DFT results

[PET-OMat-S (machine-learned potential)] Ti2CSi (Pmn21): mean atomic volume = 12.3 A^3/atom
[r2SCAN+rVV10] VWSe2Te2 (P3m1) (remark: without LO-TO splitting): top zone-centre optical mode = 335 cm^-1
[DFT (PBEsol)] Al3BSbAs3 (Amm2): hole eff. mass (directional harmonic avg.) = 0.224 m_e, isotropic shear modulus μ (Hill approximation) = 44.93 GPa, aggregate Young's modulus Y (VRH) = 112.6 GPa, highest Gamma-point phonon wavenumber of the calculated cell = 541.6 cm^-1, alloy formation enthalpy from the Amm2 parent compounds Al3BSb4 and Al3BAs4 = -46.64 meV per atom, Poisson's ratio (Hill) = 0.253
[rev-vdW-DF2] LaAu2Zn3 (P6/mmm): computed band-gap energy = 0.00 eV
[r2SCAN meta-GGA] Y2Sc2InN5 (Immm): E_f = -1.63 eV/atom
[PET-OMAD-S (machine-learned potential)] ordered In0.2Ga0.4Al0.4P (I-4m2): isotropic shear modulus μ (Hill approximation) = 39.33 GPa, aggregate Young's modulus Y (VRH) = 100.8 GPa, elastic stiffness coefficient c11 = 138.0 GPa, elastic stiffness coefficient c12 = 33.04 GPa, elastic stiffness coefficient c13 = 59.00 GPa, elastic stiffness coefficient c33 = 113.0 GPa
[DFT (PBEsol)] NaHS (P21/m): lowest Γ-point phonon frequency excluding acoustic modes (imaginary reported as negative) = 75.02 cm^-1, mean clamped-ion dielectric constant = 3.502, static refractive index n(0) averaged over directions = 1.871
[TM] BaCuZnSn (R3m), on the lattice of BaCuZnAl: DOS within ~0.2 eV of E_F = 0.596 states/eV per atom, avg. Fermi velocity v_F = 4.343 10⁵ m/s
[SevenNet-l3i5 (machine-learned potential)] Zr4PdAg (Cmmm): compression modulus = 101 GPa
[DFT-LDA] ordered RhAsSe0.75S0.25 (Cm) (remark: doubtful: it includes the strain energy of another functional's geometry): E_f = -0.61 eV/atom
[MS-B86bl] NaLi4NBr2 (R-3m): mean atomic volume = 17.3 A^3/atom
[r2SCAN meta-GGA] YRuIr (Imma): E_f = -0.62 eV/atom
[rVV10] VZnSe2 (P-4m2), on the lattice of VMnSe2: DOS within ~0.4 eV of E_F = 0.824 states/eV per atom, highest Gamma-point phonon wavenumber of the calculated cell = 310.9 cm^-1, max. atomic spin moment m_s = 1.716 μ_B
[r2SCAN meta-GGA] AuAg (R-3m): mean atomic volume = 17.4 A^3/atom
[DFT (PBEsol)] CaF2 (P42/mnm) (remark: without LO-TO splitting): top zone-centre optical mode = 427 cm^-1 [lab value: CaF2 (fluorite, Fm-3m): highest zone-centre phonon = 320 cm⁻¹ (Raman spectroscopy)]
[DFT-LDA] RhBr3 (C2/m), at 2 GPa (remark: without LO-TO splitting): top zone-centre optical mode = 274 cm^-1
[r2SCAN meta-GGA] CaInGe (C2/m): resistivity ρ at 300 K = 58.1 micro-ohm cm
[r2SCAN+rVV10] Zr2PdAl2 (P4/mbm) (remark: doubtful: it includes the strain energy of another functional's geometry): E_f = -0.67 eV/atom
[AM05] BaLa2O3 (P-3m1) (remark: without LO-TO splitting): top zone-centre optical mode = 333 cm^-1
[HSE12] ordered MoSi0.5Ge0.5 (Cmmm): computed band-gap energy = 0.00 eV
[PET-MAD-S 1.6 (machine-learned potential)] In2Ga4AlP7 (Imm2): Debye temperature Θ_D from the average sound velocity = 384.8 K
[DFT (PBEsol)] CuHg2GaTe2S2 (P1): isotropic shear modulus μ (Hill approximation) = 21.08 GPa, aggregate Young's modulus Y (VRH) = 56.37 GPa, highest Gamma-point phonon wavenumber of the calculated cell = 321.6 cm^-1, alloy formation enthalpy from the I-4 parent compounds CuHg2GaTe4 and CuHg2GaS4 = 20.01 meV per atom, Poisson's ratio (Hill) = 0.337, speed of sound (longitudinal, polycrystalline) = 3.516 km s⁻¹
[PBEsol+SOC] FeNi2HgN (P4/mmm): net magnetization = 0.43 μB per atom
[N12] Ag2ZnHfTe4 (I-4): E_f = -0.26 eV/atom
[r2SCAN meta-GGA] BaInAlTe4 (P4/nbm): hole eff. mass (directional harmonic avg.) = 0.758 m_e
[DD-r2SCANH] RbGeH3 (R3m): computed band-gap energy = 3.12 eV
[PET-OMat-S (machine-learned potential)] Sr2LaNi (P4mm) (remark: without LO-TO splitting): top zone-centre optical mode = 132 cm^-1
[HISS] CrB-type SrSi: computed band-gap energy = 0.00 eV
[SevenNet-0 (machine-learned potential)] CaLaNiCu (Amm2): lowest Γ-point phonon frequency excluding acoustic modes (imaginary reported as negative) = 64.14 cm^-1
[DFT (PBEsol)] ordered Cs0.5K0.5Li2As0.5P0.5 (Pmm2), on the lattice of CsRbLi4AsP (remark: without LO-TO splitting): top zone-centre optical mode = 449 cm^-1
[PET-OMAD-S (machine-learned potential)] VCr2 (I4/mmm): compression modulus = 224 GPa
[HSE12s] ordered Zn0.25Hg0.75Te (R3m), on the lattice of ZnCd3Te4: computed band-gap energy = 0.39 eV